DFT results

Task: estimate the vdW-DF3-opt2 result for Cu_Sc in rock salt ScS (1 of 16 replaced) (remark: doubtful: it includes the strain energy of another functional's geometry).
Answer: ΔE_sub 2.83 eV

As measured, undoped MnGeN2 (Pna21) has a band gap of 2.5 eV (powder, diffuse reflectance).
Task: estimate the HSE06 hybrid DFT result for Al_Ge in orthorhombic MnGeN2 (1 of 8 replaced) (remark: doubtful: the k-mesh, or the interpolation on it, may be too coarse).
Answer: calculated largest spacing between adjacent energy levels near the Fermi level 2.542 eV

Q: What does HISS give for the (110) surface of TaMn4Al3 (P4/mmm) (6.3 Å film)?
A: The magnetic moment is 1.78 Bohr magnetons per atom.

Task: estimate the HSE06 hybrid DFT result for the (0001) face of Co4Ni3 intermetallic (P6_3/m) (5.9 Å slab) (remark: doubtful).
Answer: WF 4.15 eV

Q: What does B3PW91 give for the zirconium molybdenum tungsten oxide ZrMoWO8 (Cc) (remark: doubtful: it includes the strain energy of another functional's geometry)?
A: The formation energy referenced to the C2/c phases of ZrMo2O8 and ZrW2O8 is 0.197 meV/atom.

Task: estimate the r²SCAN+D3(BJ) result for the (11-20) surface of BeZn2Se2Te (P3m1) (8.0 Å film).
Answer: CBM depth below vacuum 3.24 eV

Q: What does r2SCAN meta-GGA give for La2Ir2Ni (C2/m)?
A: The density of states within about 0.4 eV of the Fermi energy is 0.587 states/eV per atom.

Q: What does GGA-PBEsol give for Hf3ZrSe4H8 (R3m) (remark: doubtful: the gap is so narrow that the bands may be inverted)?
A: The me* is 0.29 m0.

Q: What does GGA-PBEsol give for Cd2MgSTeSe (C2/c)?
A: The volume is 22.7 A^3/atom.

Task: estimate the GGA-PBEsol result for Ge_Sn (site 2 of 2) in magnesium tin selenide MgSn4Se5 (C2/m) (1 of 12 replaced).
Answer: density of states within about 0.4 eV of the Fermi energy 0.078 states/eV per atom

Q: What does HISS give for the (110) face of SnPb3Se3Te (P4mm) (6.3 Å slab)?
A: The calculated band gap is 1.27 eV.

Q: What does PET-MAD-S 1.6 (machine-learned potential) give for the hafnium titanium silicide Hf3Ti3Si4 (Amm2)?
A: The volume is 16.6 A^3/atom.

Q: What does HISS give for the (100) face of HfZrZn4 intermetallic (Immm) (4.3 Å slab)?
A: The WF is 4.25 eV.

Q: What does r2SCAN meta-GGA give for Te substituting for Bi in hexagonal K3Bi (P63/mmc) (1 in 6) (remark: doubtful)?
A: The cell spin magnetic moment is 0.499 μB and the largest local spin magnetic moment μ_spin is 0.015 μB.

Task: estimate the PET-OMAD-S (machine-learned potential) result for Au substituting for Zn (4-fold site) in Sr2Pt4Zn3Ga (C222) (1 in 9).
Answer: ΔE_sub 0.65 eV

Task: estimate the r2SCAN meta-GGA result for the (110) face of PdRb2Cl3I (Amm2) (8.2 Å slab).
Answer: calculated min. direct gap 1.486 eV